crystal & symmetry & system & method & remark & result & expt. \\
\hline
Fe2In & P-3m1 & on the lattice of Fe2Al & revTPSS & - & average DOS within approximately ±0.2 eV of the Fermi level 0.466 states/eV per atom; mean Fermi speed 5.221 10⁵ m/s; spin polarization P close to the Fermi level -29.88 %; largest local magnetic moment (spin contribution) 2.260 μ_B & - \\
CoGaRuV & F$\bar{4}$3m, #216 & in the unit cell of RuFeCoGa & HSE06 & - & magnetic moment 0.25 Bohr magnetons per atom & unstrained CoGaRuV (alloy, Pm-3m): saturation moment per atom 0.21 μB (5 K, VSM magnetisation isotherm up to 40 kOe) \\
CdTeO4 & Pmn21 & - & PBEsol & doubtful & mean high-frequency relative permittivity 4.519; zero-frequency electronic refractive index (directional average) 2.126 & - \\
Ag$_2$As$_2$AuK$_3$ & C2/m, #12 & - & HSE06 & - & computed direct band gap 1.533 eV & - \\
87R-silicon carbide & - & uniaxially strained by +1.5% along [1$\bar{1}$00] & r2SCAN & - & strain energy per atom 3.546 meV per atom; uniaxial normal stress (compression negative) 7.309 GPa & - \\
Ga$_3$In$_4$P$_5$Sb$_2$ & R3m, #160 & - & r2SCAN & - & average DOS within approximately ±0.4 eV of the Fermi level 0.357 states/eV per atom & - \\
Al$_5$TaTi$_6$ & P2/m, #10 & - & PBEsol & - & mean atomic volume 16.0 A^3/atom & - \\
AlCo$_2$Rh & P4/mmm, #123 & - & PBEsol & without LO-TO splitting & highest optical phonon frequency at Γ 352 cm-1 & - \\
Co$_2$Ti$_5$ & C2/c, #15 & 5 GPa & HSEsol & - & computed energy band gap 0.00 eV & - \\
ordered Mg$_{0.25}$Zn$_{0.75}$Se & P$\bar{4}$m2, #115 & - & r2SCAN & - & computed direct band gap 2.166 eV & - \\
GaSe & P63/mmc & - & M06-SX & - & computed energy band gap 0.00 eV & GaSe (layered): band gap 2.05 eV \\
Hf3RhFe2Al3 & P-62m & - & MACE-MPA-0 (machine-learned potential) & - & mean atomic volume 16.0 A^3/atom & - \\